{"compound": "BaCu2GeS4", "space_group": "P3121", "method": "revPBE+D3", "volume [Å^3/atom]": 20.9, "experiment": "BaCu2GeS4 (P31): volume = 21.65 Å³/atom (diffraction)"}